Calculated properties

Bi2MoO6 (Pca21); r²SCAN; depth of the self-trapped hole's level: 0.91 eV; hole self-trapping energy: 0.26 eV
SO<sub>3</sub> (P2<sub>1</sub>2<sub>1</sub>2<sub>1</sub>); r²SCAN; magnetic moment: 0.0 μB/atom
Cs<sub>2</sub>SrBr<sub>4</sub> (Cmce), (101) surface plane; r²SCAN; surface energy: 0.2 J/m2
Sr<sub>3</sub>Mg<sub>4</sub>Sn<sub>4</sub> (Immm); r²SCAN; bulk modulus: 42 GPa
BaSe2 (P63/mmc); HSE06+D3; volume: 38 Å³/atom [measured: BaSe2 (C2/c): volume = 33.10 Å³/atom (diffraction)]
Ga<sub>2</sub>Nb<sub>3</sub>O<sub>8</sub> (Cm); r²SCAN; largest atomic moment: 0.20 μB; magnetisation: 0.06 T; lead of parallel spins over the best other order: 22 meV per magnetic atom
CaNiGe (P2<sub>1</sub>/c), (100) surface plane, spin polarisation off; r²SCAN; surface energy: 0.8 J/m2
ScZr<sub>2</sub>N (Cmmm); r²SCAN; magnetic moment: 0.0 μB/atom
Hf8In4N5 (R-3m); r²SCAN, at 300 K with vibrations; volume at 300 K with vibrations by r2SCAN: 16.17 Å³ per atom
tetragonal Cu<sub>3</sub>SnS<sub>4</sub>, (102) surface plane; r²SCAN; adsorption energy of whole H2O in r2SCAN: -0.97 eV
BaO2 (P42/mnm); r²SCAN; magnetic moment: 0.0 μB/atom
TeSe<sub>2</sub> (P-3m1); r²SCAN+rVV10; mean surface energy of the equilibrium shape: 0.29 J/m²; share of the equilibrium shape on its main form of face: 40 %; flatness of the equilibrium shape: 1.96; elongation of the equilibrium shape: 1; sphericity of the equilibrium shape: 0.88; formation energy of a 5 nm particle: 0.067 eV per atom